{"formula": "Co2F5", "sg": "C2", "xc": "r2SCAN+U", "volume [Å³/atom]": 12}
{"formula": "Rb2LiCl3", "sg": "Cmcm", "xc": "r2SCAN+rVV10", "net magnetic moment [μB/atom]": 0.0}
{"formula": "RbBr2", "sg": "I4/mmm", "xc": "r2SCAN+rVV10", "formation energy [eV/atom]": -1.3}
{"formula": "PbSbO2Cl", "sg": "Cmcm", "xc": "r2SCAN+rVV10", "net magnetic moment [μB/atom]": 0.0}
{"formula": "double perovskite Cs2BiCuCl6", "sg": "Fm-3m", "xc": "HSEsol", "volume [Å³/atom]": 28}
{"formula": "Zr3OS", "sg": "Cmcm", "xc": "PBE", "formation energy [eV/atom]": -1.6}
{"formula": "CsPbI3", "sg": "P21/m", "xc": "HSE06", "calculated band gap [eV]": 2.8}
{"formula": "CoThI5F", "sg": "P1", "xc": "the learned potential PET-OMat, at its own relaxed structure and not DFT's", "volume, as a learned potential alone relaxes it [Å³ per atom]": 43.80}
{"formula": "RbB2F7", "sg": "C2", "xc": "r2SCAN0", "formation energy [eV/atom]": -3.2}
{"formula": "Na4Ni3Ir5B8", "sg": "P2", "xc": "r²SCAN", "net magnetic moment [μB/atom]": 0.0}
{"formula": "Ra2DyBiO6", "sg": "Fm-3m", "xc": "r2SCAN+rVV10", "volume [Å³/atom]": 16}
{"formula": "BaSc2O4", "sg": "Cmcm", "xc": "r²SCAN", "volume [Å³/atom]": 13, "measured": "BaSc2O4 (C2/c): volume 14.05 Å³/atom (diffraction)"}